Computed values

crystal  space group  system  theory  remark  result  observed
ordered In0.25Ga0.75N  P-4m2  -  DFT-PBEsol  -  elastic-constant Debye temperature TD 531.2 K  -
Fe2PI  R-3m  -  MACE-MPA-0 (machine-learned potential)  -  volume per atom 17.4 Å3/atom  -
Ba3SnNb2O9  P-3m1  -  SevenNet-l3i5 (machine-learned potential)  -  E_f -2.55 eV atom⁻¹  -
ZrGe2N4  R3m  -  DFT-PBE  -  electron band mass 0.16 m₀  -
SrFeZrTiO6  F-43m  -  DFT-PBE  -  net magnetization 0.40 μ_B/atom  -
D019 MoRh3  P63/mmc  -  DFT (r2SCAN)  -  density of states within about 0.2 eV of the Fermi energy 0.814 states/eV per atom  -
Li4AgI5  I4/mmm  -  PET-MAD-S 1.6 (machine-learned potential)  -  shear modulus (VRH average) 15.12 GPa; E_VRH 37.78 GPa; stiffness matrix element C11 45.82 GPa; stiffness matrix element C12 13.91 GPa; stiffness matrix element C13 15.80 GPa; stiffness matrix element C33 43.36 GPa  -
zirconium disulphide (ZrS2)  -  2D sheet, isotropic in-plane strain of -1%  PBE0@PBE  -  ionisation energy 7.18 eV  -
quartz (silicon(IV) oxide)  P3221  -  DFT-PBEsol  -  volume per atom 12.0 Å3/atom  volume = 12.56 Å³/atom (298 K, diffraction)
antiperovskite Cr3GaN  -  uniaxial [111] strain of +3%  PET-OMAD-S (machine-learned potential)  -  E_strained − E_unstrained 7.152 meV/atom; uniaxial tensile stress (negative in compression) 7.020 GPa  -
YTaO4  Cmmm  -  hybrid DFT (HSE06)  -  calculated lowest direct band-gap energy E_dir 4.192 eV  YTaO4 (C2/c): optical gap = 5.0 eV (single crystal, absorption edge from Tauc plots of polarized transmittance)
InScAlN3  Cm  cell parameters taken from InGaAlN3  DFT-PBE  -  electron band mass 0.29 m₀  -
ordered In0.25Ga0.25Al0.5Sb  P3m1  (0001)-plane biaxial strain: -2%  PET-MAD-S 1.6 (machine-learned potential)  -  volume per atom 29.8 Å3/atom  -
InGaAlSb3  Cm  -  PET-MAD-S 1.6 (machine-learned potential)  -  shear modulus (VRH average) 24.55 GPa; E_VRH 62.63 GPa  -
Al6P5N  P31m  -  LAK  -  volume per atom 18.6 Å3/atom  -
ordered Hf0.25Ti0.25Zr0.5O2  P-42m  uniaxial [001] strain of -1.5%  hybrid DFT (HSE06)  -  calculated bandgap 5.03 eV  -
ordered In0.25Ga0.25Al0.5N  P-6m2  P = 6 GPa  PBE+D3(BJ)-ATM  -  calculated lowest direct band-gap energy E_dir 1.935 eV  -
CoNi5O6  P-3m1  -  AM05  -  calculated bandgap 0.00 eV  -
Ta3WN4  Imm2  (010)-plane biaxial strain: +1%  DFT (r2SCAN)  -  density of states within about 0.2 eV of the Fermi energy 0.272 states/eV per atom; E_strained − E_unstrained 5.031 meV/atom; average in-plane normal stress (+ tensile, − compressive) 7.538 GPa  -
BiS  Fm-3m  -  PET-OMAD-S (machine-learned potential)  -  volume per atom 25.1 Å3/atom  -
chromium(III) nitride (CrN)  I4/mmm  -  DFT-PBE  doubtful  density of states within about 0.4 eV of the Fermi energy 0.577 states/eV per atom  -
PbMgS2  I4/mcm  -  DFT-PBE  -  min. optical phonon freq. at Γ (imag. as negative) -55.00 cm^-1  -
Fe2CoPd  P4/mmm  -  DFT (r2SCAN)  -  net magnetization 2.03 μ_B/atom  -
MgZnAsCl  -  2D sheet, isotropic in-plane strain of +1%  hybrid DFT (HSE06)  doubtful  ionisation energy 5.19 eV  -